Al2Si2O5(OH)4 (Cc): theory against experiment

Density. In the lab it is 2.6 g/cm³ (dickite, 298 K, X-ray), 2.63 g/cm³ (nacrite) and 2.619 g/cm³ (dickite, from X-ray cell). Calculations give 2.65 g/cm³ with r²SCAN+D4 and 2.66 g/cm³ with r²SCAN+rVV10.

Volume. In the lab it is 9.67 Å³/atom (12 K, diffraction) and 9.63 Å³/atom (diffraction). Calculations give 9.72 Å³/atom with the RPA on the volume (on r²SCAN's orbitals), 9.49 Å³/atom with r²SCAN+rVV10 and 9.53 Å³/atom with r²SCAN+D4.

Formation energy. Experiment gives -4097 kJ/mol, or -2.4977 eV/atom (formation enthalpy, dickite). Calculations give -2.463 eV/atom with r²SCAN+rVV10 and -2.455 eV/atom with r²SCAN+D4.